Calculated properties

At the rVV10 level, TaMnSe₅ (P2₁/m) (uniaxially strained by +1.5% along [010], zero transverse strain) (remark: not the ground state) shows a magnetization M of 0.5 μ_B/atom.
According to r2SCAN+rVV10, Co₃AuAl₄ (P3m1) has a mean atomic volume of 14 Å³/atom.
At the HSE06+D3(BJ) level, LiH₄PCO₃ (P2₁/c) (uniaxially strained by +2.4% along [010], zero transverse strain) shows a calculated smallest valence-to-conduction band gap at the same k-point of 7.694 eV, a harmonic mean of the directional hole effective masses of 3.743 m₀, a strain energy E_s of 0.872 meV per atom and a uniaxial stress (tension positive) of 1.270 GPa.
According to r2SCAN meta-GGA, Ni₆Pd₂Sn₃Sb (Pmm2) (under uniaxial strain of -0.5% in the [001] direction) has an a-axis length of 4.335 angstrom, a lattice parameter b of 5.088 angstrom, a c-axis lattice parameter of 8.727 angstrom, a mass per unit volume of 8.996 g cm⁻³, an avg. NN distance r_NN of 2.545 angstrom and a shortest bond length from Sb to its first coordination sphere of 2.616 angstrom.
According to rSCAN, BaLuTe₂H (P4/mmm) has a calculated bandgap energy of 1.2 eV.
At the HSE06 hybrid DFT level, K2MgZrSe3S (C2/m) (C2/m order with 50% unlike pairs) shows a formation energy from the elements of -1.5 eV/atom.
According to MACE-MPA-0 (machine-learned potential), Cu₂SiTe₄ (I4̄2m) has an isotropic shear modulus μ (Hill approximation) of 8.50 GPa, a modulus of elasticity (Hill average) of 22.91 GPa, a single-crystal elastic constant C11 of 31.05 GPa, a single-crystal elastic constant C12 of 22.05 GPa, a single-crystal elastic constant C13 of 21.26 GPa and a single-crystal elastic constant C33 of 34.57 GPa.
According to DFT-LDA, RbZnSeH (R3̄m) has a mean atomic volume of 21 Å³/atom.
According to rVV10, C6H4F4Br2P2 (P-1) (at 3 GPa) has a calculated smallest valence-to-conduction band gap at the same k-point of 2.693 eV.
According to MACE-MPA-0 (machine-learned potential), Sn2Si4C3Ge3 (Pmm2) (-1% biaxial strain in the (010) plane) has a mean atomic volume of 17 Å³/atom.
At the PET-MAD-S 1.6 (machine-learned potential) level, Pb₂MoO₄ (I4/mmm) shows a lowest q = 0 optical phonon frequency ν_opt (minus sign if imaginary) of -87.69 cm-1.
According to evGW0@r2SCAN, Co₈P₈Te₅Se₃ (P1) (-2% (001) biaxial strain) has a calculated bandgap energy of 1.2 eV.
At the DFT-LDA level, K₂Cd (P6/mmm) shows a formation energy from the elements of 0.1 eV/atom.
At the HSE06 hybrid DFT level, Ge₅S₂SeTe₂ (R3̄m) shows a calculated bandgap energy of 0.4 eV.
At the DFT (PBEsol) level, In₃NP₂ (P3m1) (+0.8% (0001) biaxial strain) shows a strain energy E_s of 1.040 meV per atom and a direction-averaged in-plane stress σ_ip (positive for tension) of 1.047 GPa.
At the r2SCAN meta-GGA level, Ba₂Zr₂N₅ (P4/mmm) shows a bulk elastic modulus of 110 GPa.
According to HSE06 hybrid DFT, PbMg2Cl6 (P-31m) (+3.38% shear strain between [1-100] and [11-20]) has an avg. NN distance r_NN of 2.539 angstrom, a shortest bond length from Mg to its first coordination sphere of 2.490 angstrom and a largest Mg–ligand distance in the first coordination shell of 2.518 angstrom.
According to r2SCAN+D3(BJ), C₁₀H₁₀AgN₂S₈ (P1̄) has a mean atomic volume of 13 Å³/atom.
According to r2SCAN+rVV10, NiPd₈In₅ (Amm2) (remark: doubtful: it includes the strain energy of another functional's geometry) has a formation energy from the elements of -0.5 eV/atom.
According to r2SCAN meta-GGA, TaWIr₆ (P6̄m2) (-2% (0001) biaxial strain) has a calculated bandgap energy of 0.0 eV.
According to HSE03, Sc2Ta2BC2 (P1) (on the lattice of Sc2Mo2BC2) has a calculated bandgap energy of 0.0 eV.
According to rSCAN, ordered Hf₀.₅Zr₀.₅ (P6̄m2) has a DOS near E_F (about ±0.2 eV) of 0.782 states/eV per atom and a ⟨v_F⟩ of 3.667 10⁵ m/s.
At the DFT-LDA level, LaNi₂Sb₂ (I4/mmm) shows a formation energy from the elements of -0.7 eV/atom.
At the HSE06 hybrid DFT level, Ba₃Tl₂P₄ (C2/c) shows a calculated bandgap energy of 1.3 eV.
According to DFT (PBEsol), CsKInBi (R3m) (at 1.5 gigapascals) has a harmonic mean of the directional hole effective masses of 0.633 m₀.
At the r2SCAN meta-GGA level, NbAlF₃ (Pm3̄m) (same cell size and shape as NbInF₃) shows an avg. NN distance r_NN of 2.324 angstrom and an average of the 12 shortest interatomic distances from the Al site of 3.036 angstrom.
At the r2SCAN meta-GGA level, Zn5In2S8 (I-4m2) (+0.8% uniaxial strain along [110]) shows an effective mass of electrons of 0.20 m₀.
At the PET-OMat-S (machine-learned potential) level, Mg₂HgZnS₄ (Cm) (-1.5% (010) biaxial strain) shows a mean atomic volume of 23 Å³/atom.
According to v2-sregTM, YVO3 (Pm-3m) (remark: doubtful) has a maximum atom-resolved spin moment of 1.471 Bohr magnetons. As measured, YVO3 (low-temperature perovskite phase (below 75 K), Pnma) has an ordered moment of 1.72 μB (single crystal, for V, neutron diffraction magnetic refinement).
According to BEEF-vdW, PdCuIn₂ (P6̄m2) (remark: doubtful) has a ⟨v_F⟩ of 7.252 10⁵ m/s.
According to r2SCAN+D3(BJ), C12H4Br4O2 (P21/c) has a lowest q = 0 optical phonon frequency ν_opt (minus sign if imaginary) of 32.26 cm-1.
According to r2SCAN meta-GGA, KIrTe₂ (R3̄m) has a bulk elastic modulus of 49 GPa.